Simulation summary

hexagonal Sc5As3 (P6_3/mcm), neutral interstitial arsenic (As_i), 32-atom simulation cell; MS1; mean density of states in a window of roughly ±0.4 eV centred on EF: 0.694 states/eV per atom
(100) tetragonal Zr2ZnIn surface (I4/mmm), slab thickness = 8.7 Å; DFT-r2SCAN; mean density of states in a window of roughly ±0.2 eV centred on EF: 0.895 states/eV per atom
(0001) D024 ZrPd3 surface, slab thickness = 6.9 Å; DFT-PBEsol; electron work function: 4.82 eV
monoclinic Al2Ga2TeSeS2 (Cm); HSE06+D3(BJ); strong-absorption onset (α = 10 μm⁻¹): 3.336 eV; reflectance R at λ = 589 nm: 22.22 %; 589 nm refractive index: 2.784; extinction coefficient κ (λ = 589 nm): 0.004; 193 nm refractive index: 2.356; extinction coefficient κ (λ = 193 nm): 2.293
Ba5SSe4 (Immm), (100) surface, 4.6 Å film; DFT-HSE06; calculated minimum direct energy gap: 3.181 eV
PdPbF6 (R-3m), (11-20) surface, 11.0 Å film; DFT-r2SCAN; valence band maximum below the vacuum level: 8.72 eV
hexagonal lanthana (P-3m1); DFT-HSE06; calculated E_gap: 5.28 eV [experiment: band gap 5.4 eV (single crystal, optical absorption edge)]
(110) cubic YScInAl surface (F-43m), slab thickness = 5.0 Å; v2-sregTM; electron work function: 3.48 eV
(11-20) rhombohedral RuPt2Au surface (R-3m), slab thickness = 8.3 Å; DFT-r2SCAN; average nearest-neighbour interatomic distance: 2.632 Å; height difference between the highest and lowest nuclei in the film: 7.193 Å; smallest interatomic separation: 2.466 Å
(001) orthorhombic Hf6CuZn5 surface (Immm), slab thickness = 20.7 Å; DFT-r2SCAN; electron work function: 4.40 eV
tetragonal V7Ir (I4/mmm), neutral iridium-on-vanadium antisite defect (Ir_V) (site 1 of 3), supercell of 32 atoms, under vanadium-rich conditions; DFT-HSE06 (remark: doubtful: it includes the strain energy of another functional's geometry); formation energy E_f: 1.24 eV
chalcopyrite copper aluminum ditelluride, hafnium substitutional on copper (Hf_Cu), 1 of 10 replaced; DFT-HSE06; net spin magnetic moment per cell: 3 Bohr magnetons; largest on-site spin moment: 1.099 Bohr magnetons